- monoclinic OsRu₃Sb₈ [No. 12]: PBEsol density 9.632 g/cm³, mean distance to the nearest neighbour 2.619 Å, lattice constant a 11.91 Å, lattice constant b 6.367 Å, lattice constant c 6.672 Å, β of the conventional cell 90.03 °
- Cd2SeTe [C2/m]: PET-OMat-S (machine-learned potential) (remark: doubtful: it includes the strain energy of another functional's geometry) formation energy -0.31 eV per atom
- InTe [C2/m]: LDA volume 29.4 Å³ per atom; vs experiment: InTe (Fm-3m): volume 29.22 Å³/atom (diffraction)
- tetragonal CrTaO₄ [No. 109], +2.4% biaxial strain in the (110) plane, other dimensions held: PBEsol calculated band gap 0.92 eV; vs experiment: unstrained CrTaO4 (alloy, P42/mnm): band gap 2.82 eV (UV-vis diffuse reflectance)
- cubic Ta₃Fe₂NiC [No. 227]: PBE volume 13.0 Å³ per atom
- trigonal WTi₂CrN₄ [No. 164]: revPBE (remark: not the ground state) magnetic moment 0.26 μB per atom
- hexagonal NbTiN₂Br₂ [No. 187]: PBEsol formation energy -0.76 eV per atom
- wurtzite AlN [P63mc]: WC calculated band gap 4.21 eV; vs experiment: band gap 6.2 eV (2H, direct)
- rock-salt GeC [No. 225], +3% biaxial strain in the (001) plane, other dimensions held: PET-OMat-S (machine-learned potential) lowest optical phonon at the zone centre (negative if imaginary) -157.4 cm⁻¹
- trigonal Sn₂S₂SeTe [No. 156], -1% biaxial strain in the (0001) plane: PBE+D3(BJ) lattice constant a 3.753 Å, lattice constant c 12.26 Å, density 5.643 g/cm³, mean distance to the nearest neighbour 2.695 Å, shortest distance from S to its first shell of neighbours 2.609 Å, longest distance from S to its first shell of neighbours 2.616 Å
- rhombohedral InGa₃Al₂P₆ [No. 146], +0.5% uniaxial strain along [1-100]: PBEsol hole mass (harmonic mean over directions) 0.297 m_e, energy relative to the unstrained cell 0.178 meV/atom, uniaxial stress, positive in tension 0.606 GPa
- orthorhombic NiGe: AM05 (remark: doubtful: it includes the strain energy of another functional's geometry) formation energy -0.36 eV per atom
- InGaSSe [P-6m2]: PET-MAD-S 1.6+D3(BJ) (machine-learned potential) bulk modulus 32 GPa
- orthorhombic NiCu₃ [No. 65], +2.4% biaxial strain in the (100) plane: PBE density of states within about 0.2 eV of the Fermi level 0.518 states/eV per atom, mean Fermi velocity 4.883 10⁵ m/s, energy relative to the unstrained cell 9.824 meV/atom, mean in-plane stress, positive in tension 5.891 GPa
- monoclinic TaPtSe₂Te₂ [No. 10]: vdW-DF2 density of states within about 0.2 eV of the Fermi level 0.660 states/eV per atom
- tetragonal Pb₂TiCrO₆ [No. 123]: SevenNet-0 (machine-learned potential) lowest optical phonon at the zone centre (negative if imaginary) -135.6 cm⁻¹
- Sr2ZrTiO6 [I4/m], at 1.5 GPa: optB88-vdW calculated band gap 2.79 eV
- hexagonal LaYRu₆Sn₄ [No. 191]: PBEsol density of states within about 0.4 eV of the Fermi level 1.090 states/eV per atom, spin polarisation near the Fermi level -7.18 %, largest spin moment on one atom 0.220 μB
- monoclinic InGaAsSb [No. 6], -1.5% biaxial strain in the (010) plane: PET-MAD-S 1.6 (machine-learned potential) energy relative to the unstrained cell 4.319 meV/atom, mean in-plane stress, positive in tension -1.627 GPa
- bcc W: r²SCAN bulk modulus 320 GPa; vs experiment: bulk modulus 311 GPa (bcc, single crystal, 300 K, adiabatic)
- tetragonal CoCu₂ [No. 139]: PBE density of states within about 0.2 eV of the Fermi level 0.819 states/eV per atom, mean Fermi velocity 3.549 10⁵ m/s, spin polarisation near the Fermi level -62.15 %, largest spin moment on one atom 1.649 μB
- wurtzite SiC, +1.5% biaxial strain in the (0001) plane, other dimensions held: PET-OMat-S (machine-learned potential) energy relative to the unstrained cell 8.384 meV/atom, mean in-plane stress, positive in tension 8.259 GPa
- monoclinic Li₂TiO₃ [No. 12], C2/m order with 39% unlike pairs: SevenNet-l3i5 (machine-learned potential) formation energy -2.42 eV per atom; vs experiment: Li2TiO3 (C2/c): formation enthalpy -1671 kJ/mol (298.15 K, National Bureau of Standards selected value)
- monoclinic ZrHfGe₂Si₂ [No. 5]: r²SCAN (remark: doubtful: it includes the strain energy of another functional's geometry) formation energy -0.48 eV per atom
- HfIr3 [Pm-3m]: PBEsol density of states within about 0.2 eV of the Fermi level 0.719 states/eV per atom, mean Fermi velocity 4.841 10⁵ m/s
- AlSe, two-dimensional crystal, -0.75% uniaxial strain along a shortest lattice vector: PBEsol hole mass (harmonic mean over directions) 0.763 m_e, energy relative to the unstrained cell 0.455 meV/atom, uniaxial stress, positive in tension -0.334 N/m
- cubic K₂RbBiI₆ [No. 225]: r²SCAN lattice constant a 12.96 Å, density 3.457 g/cm³, mean distance to the nearest neighbour 3.401 Å
- Co3Cu4Al [P3m1]: SevenNet-0 (machine-learned potential) bulk modulus 155 GPa
- wurtzite ZnS [No. 186], -3% uniaxial strain along [1-100]: PBE hole mass (harmonic mean over directions) 0.455 m_e, energy relative to the unstrained cell 5.206 meV/atom, uniaxial stress, positive in tension -2.642 GPa; vs experiment: unstrained ZnS (P63mc): hole mass 1.4 m_e (along c, top)
- cubic ScNiBi [No. 216], on the lattice of ScNiSb: r²SCAN lowest optical phonon at the zone centre (negative if imaginary) 198.2 cm⁻¹
- Fe5Pt3Ni2 [P4/mmm]: AM05 magnetic moment 1.62 μB per atom
- YMnWO6 [C2/c]: r²SCAN magnetic moment 0.44 μB per atom